DFT results

HfSn3SSe7 in P3m1, No. 156, +2.4% biaxial strain in the (0001) plane
functional: HLE17
calculated Eg (direct): 0.985 eV

Ag2CdGeS4 in I-4, +1.5% biaxial strain in the (001) plane
functional: DD-RSH-CAM
calculated Eg (direct): 2.454 eV
observed: unstrained Ag2CdGeS4 (Pna21): band gap 2.32 eV (UV/vis/NIR diffuse reflectance)

GaAl2P3 in Imm2, +3% biaxial strain in the (001) plane
functional: PBEsol+D3(BJ)
calculated Eg (direct): 1.806 eV

YNaSTe in R3m
functional: M06
calculated Eg (direct): 3.636 eV

SrAl4S7 in C2/c, +2% uniaxial strain along [010]
functional: LMBJ
calculated Eg (direct): 3.959 eV

Sr5MgO6 in C2/m, No. 12, +3% biaxial strain in the (100) plane
functional: LDA (VWN)
calculated Eg (direct): 3.066 eV

BaCaF4 in Cmcm
functional: RS-DDH
calculated Eg (direct): 10.77 eV

KRhS2 in R-3m, No. 166
functional: HSE06
calculated Eg (direct): 1.014 eV

Al2BAs3 in I-4m2, No. 119, +0.75% biaxial strain in the (001) plane
functional: LDA+SOC
calculated Eg (direct): 0.737 eV

Bi2O2Se in I4/mmm, No. 139, +1% uniaxial strain along [100]
functional: GAM
remark: doubtful: the gap is so narrow that the bands may be crossed or inverted
calculated Eg (direct): 0.919 eV

ordered Ga0.25Al0.75N in R3m, No. 160, at 4 GPa
functional: HSE06
calculated Eg (direct): 4.626 eV
observed: Ga0.25Al0.75N (alloy, wurtzite, P63mc): band gap 5.25 eV (film, 300 K, deep-UV photoluminescence)

Na2LiSb in P6_3/mmc, No. 194
functional: HSEsol
calculated Eg (direct): 1.273 eV